First-principles data

wurtzite CdTe (space group P6<sub>3</sub>mc) / revPBE+D3 / atomic volume 34 A^3/atom [observed: CdTe (F-43m): volume = 34.01 Å³/atom (diffraction)]
BiAlS3 (space group P21/m) / DFT-PBEsol / average electron effective mass 0.41 m0
Co1 H1 Se2 (space group Cmcm), pressure: 2.5 GPa / DFT (LDA) / theoretical bandgap energy 0.0 eV
As4 C1 Mo1 W4 (space group P3m1) / RPBE / density of states N(E) averaged over approximately E<sub>F</sub> ± 0.2 eV 0.447 states/eV per atom
MgCdCu4Si2Se8 (space group Pm) / DFT-PBEsol / directionally averaged hole effective mass (harmonic mean) 0.285 m0
α-Co (space group P6<sub>3</sub>/mmc) / DFT (LDA) / net magnetization 1.5 μ_B/atom [observed: saturation moment per atom = 1.71 μB (298 K)]
IrPt2NiSi4 (space group Pm), -4.5% biaxial strain in the (001) plane, other dimensions held / DFT-PBEsol / theoretical bandgap energy 0.0 eV
Hf1 O4 V1 (space group Pmmn), pressure: 8 GPa / DFT-PBEsol / unit-cell parameter a 3.385 Å / lattice parameter b 3.435 Å / unit-cell edge length c 9.900 Å / crystallographic density D<sub>x</sub> 8.464 g/cm³ / average nearest-neighbor distance 1.965 Å / mean distance d<sub>avg</sub> of the 4 nearest atoms from the V site 1.930 Å